First-principles data

Task: estimate the CHGNet 0.3.0 (machine-learned potential) result for VW [Cmmm, no. 65] ((001) in-plane biaxial strain of -4.5%, no out-of-plane cell relaxation).
Answer: energy relative to the unstrained cell 110.5 meV/atom and mean in-plane stress, positive in tension -27.52 GPa

Q: What does PBEsol give for SnSi4C5 [R3m, no. 160] (uniaxially strained by -2.4% along [1-100], zero transverse strain)?
A: The energy relative to the unstrained cell is 8.941 meV/atom and the uniaxial stress, positive in tension is -10.53 GPa.

Task: estimate the LDA result for α-sodium cobalt oxide (-1.5% [0001] uniaxial strain).
Answer: energy relative to the unstrained cell 1.349 meV/atom and uniaxial stress, positive in tension -3.228 GPa

Q: What does GFN1-xTB (tight binding) give for W2Se3S [R3m] (remark: doubtful: it relaxed to a cell whose proportions differ from the given one's by over 8%)?
A: The volume is 18 Å³/atom.

Task: estimate the PET-MAD-S 1.6 (machine-learned potential) result for Ti2SiGe [C2/m, no. 12].
Answer: formation energy -0.5 eV/atom

Q: What does PBE give for ZrSi3O8 [C2, no. 5]?
A: The formation energy is -2.7 eV/atom.

Q: What does r2SCAN give for Ba2FeReO6 [I4/mmm, no. 139]?
A: The net magnetic moment is 0.3 μB/atom.
Measurements on it find a saturation moment per atom of 0.3 μB (high-field magnetization).

Task: estimate the SevenNet-l3i5 (machine-learned potential) result for MgHgS2 [R3m, no. 160].
Answer: bulk modulus 48 GPa

Task: estimate the revPBE+D3(BJ) result for KBiO2 [P4mm].
Answer: volume 17 Å³/atom
Measurements on KBiO2 (C2/c) find a volume of 18.92 Å³/atom (diffraction).

Task: estimate the PBE result for Al2AsSb [R3m, no. 160] (-0.8% (0001) biaxial strain).
Answer: lowest optical phonon at the zone centre (negative if imaginary) 59.35 cm⁻¹

Q: What does LDA give for In3BN4 [P3m1] (remark: doubtful: the gap is so narrow that the bands may be inverted)?
A: The mean electron effective mass is 0.06 m_e.

Task: estimate the PBEsol result for KO3Cl phase II [R3m].
Answer: volume 16 Å³/atom
In the lab, KO3Cl (P21/m) shows a volume of 17.05 Å³/atom (diffraction).